| Compound | Symmetry | Case | Functional | Result | lab value |
|---|---|---|---|---|---|
| CuAsSe | Pnma | - | r2SCAN+rVV10 | shear modulus G 27 GPa; E-modulus 71 GPa | - |
| L12 ScAl3 | Pm-3m | - | DFT (LDA) | formation energy per atom -0.5 eV/atom | formation enthalpy = -174 kJ/mol (L12 ordered cubic, 300 K) |
| O8Pb6Si | F-43m | - | r2SCAN+rVV10 | shear modulus G 24 GPa; E-modulus 60 GPa | - |
| Au2GeSSe2 | Cmc21 | - | HSE06+D3 | formation energy per atom 0.0 eV/atom | - |
| MgIn2S4 | Fd-3m | (310) surface | r2SCAN+rVV10 | surface energy per unit area 0.7 J/m^2 | - |
| C6MoTi10W | Cm | spin polarization neglected | DFT (r2SCAN) | mass per unit volume 5.92 g/cm3; crystal binding energy relative to isolated atoms 6.57 eV/atom; total density of states (TDOS) at EF 0.494 per eV per atom | - |
| Ge15In16OsTe48 | P31m | - | r2SCAN+rVV10 | formation energy per atom -0.2 eV/atom | - |
| BaSrHfZrO6 | F-43m | - | DD-RSH-CAM with spin-orbit coupling | calculated bandgap 6.2 eV | - |